With TASK, we obtain for the Fe-In compound Fe$_{2}$In$_{3}$ (space group P$\bar{3}$m1, No. 164) a DOS within ~0.2 eV of E$_{F}$ of 0.287 states/eV per atom, a spin polarization ratio near the Fermi energy of -33.50 % and a highest spin moment of any atom of 2.732 μB. With DFT (PBEsol), we obtain for rhodochrosite (manganous carbonate) (ε_[0001] = -2%, uniaxial) a mean atomic volume of 9.9 Å^3/atom. In experiments on unstrained MnCO3 (R-3c), the volume is 10.28 Å³/atom (diffraction). With r²SCAN+rVV10, we obtain for FeBi$_{2}$F$_{8}$ (iron bismuth fluoride) (space group C2/m, No. 12) a formation energy of -2.55 eV/atom. Calculations on Ga$_{2}$B$_{2}$N$_{3}$P (space group P3m1, No. 156) with r²SCAN+rVV10 yield a mean atomic volume of 12.2 Å^3/atom. Calculations on HfZr$_{2}$Ru$_{4}$Ge$_{2}$Si$_{2}$ (space group Immm, No. 71) (with the lattice vectors of HfZr$_{2}$Ni$_{4}$Ge$_{2}$Si$_{2}$) with r2SCAN meta-GGA yield a DOS within ~0.4 eV of E$_{F}$ of 0.505 states/eV per atom, a Hill shear modulus of 75.44 GPa, an isotropic Young's modulus in the Voigt–Reuss–Hill (VRH) scheme of 208.2 GPa, a ν (Hill average) of 0.380, a v$_{L}$ (polycrystal) of 6.204 km s⁻¹ and an isotropic aggregate V$_{S}$ of 2.732 km s⁻¹. With MACE-MPA-0 (machine-learned potential), we obtain for Ni$_{2}$Ir$_{2}$GeSi (space group P4/mmm, No. 123) a bulk modulus B$_{0}$ of 182 GPa. With DFT (PBEsol), we obtain for the Co-Ni-Al compound Co$_{2}$NiAl (space group Fm$\bar{3}$m, No. 225) (-0.8% strain applied along the [111] axis) a DOS within ~0.2 eV of E$_{F}$ of 0.990 states/eV per atom, a mean magnitude of the group velocity on the Fermi surface of 2.115 10⁵ m/s, a spin polarization ratio near the Fermi energy of -53.14 %, a highest spin moment of any atom of 0.966 μB, a MAE (positive for easy axis) of -0.002 meV atom⁻¹ and a magnetocrystalline anisotropy energy density (positive for an easy axis) of -0.036 MJ/m³. Calculations on Zr2TiGa3 (space group P4/mmm) with DFT (PBEsol) (remark: without LO-TO splitting) yield a top zone-centre optical mode of 215 1/cm. With SevenNet-l3i5 (machine-learned potential), we obtain for Cd$_{5}$Hg$_{2}$Se$_{7}$ (cadmium mercury selenide) (space group R3m, No. 160) a formation energy of -0.51 eV/atom. With PBEsol+DMFT, we obtain for NbWS$_{3}$Se (space group R3m, No. 160) a maximum dynamically screened moment of a d shell in the paramagnetic state of 0.220 μB, a maximum instantaneous local moment of a d shell of 1.700 μB and a quasiparticle mass enhancement 1/Z of 1.128. Calculations on Mg4ZnHgAs4 (space group P3m1) with TPSS yield a 50th-percentile optical transition energy of 2.900 eV. With MACE-MPA-0 (machine-learned potential), we obtain for the Sr-Au-Ga compound Sr$_{2}$AuGa (space group Amm2, No. 38) (remark: doubtful: it relaxed to a cell whose proportions differ from the given one's by over 8%) a Hill shear modulus of 10.78 GPa, an isotropic Young's modulus in the Voigt–Reuss–Hill (VRH) scheme of 28.68 GPa, a ν (Hill average) of 0.330, a v$_{L}$ (polycrystal) of 2.668 km s⁻¹, an isotropic aggregate V$_{S}$ of 1.344 km s⁻¹ and a θ$_{D}$ from elastic constants of 143.2 K.